| Formula | Symmetry | Case | Functional | Remark | Average volume per atom [Å3/atom] | experiment |
|---|---|---|---|---|---|---|
| fluorite-type SnO2 | - | - | rev-vdW-DF2 | - | 11.1 | SnO2 (P42/mnm): volume 11.91 Å³/atom (diffraction) |
| LaAlSi | I41md | - | revTPSS | - | 22.4 | - |
| TaTi3Se8 | P-3m1 | +3.6% biaxial strain in the (0001) plane | PBE+D3(BJ) | - | 21.7 | - |
| CaCuP | P63/mmc | +1.5% biaxial strain in the (0001) plane | PET-MAD-S 1.6 (machine-learned potential) | - | 18.7 | - |
| rhombohedral Al4C3 | R-3m | +1.5% biaxial strain in the (0001) plane | PET-OMat-S+D3(BJ) (machine-learned potential) | - | 11.7 | unstrained Al4C3 (R-3m): volume 11.42 Å³/atom (diffraction) |
| Sn2ZrTiO6 | Pmm2 | - | MACE-MPA-0 (machine-learned potential) | doubtful: it relaxed to a cell whose proportions differ from the given one's by over 8% | 15.0 | - |
| CaAl2Si2-type BaCd2As2 | - | - | CHGNet 0.3.0 (machine-learned potential) | - | 28.9 | - |
| NbMoRuCo | Pmmm | - | DFT (PBEsol) | - | 14.0 | - |
| HfSiO4 | P-6m2 | - | r2SCAN meta-GGA | - | 22.9 | HfSiO4 (I41/amd): volume 10.73 Å³/atom (diffraction) |
| MgCdW2O8 | P2 | - | PET-OMat-S (machine-learned potential) | - | 12.4 | - |
| α-Ga2O3 | R-3c | +1.5% uniaxial strain along [1-100] | DFT-LDA | - | 9.6 | unstrained Ga2O3 (C2/m): volume 10.44 Å³/atom (273 K, diffraction) |
| Y2Sc3AlN6 | Cm | - | r2SCAN meta-GGA | - | 12.3 | - |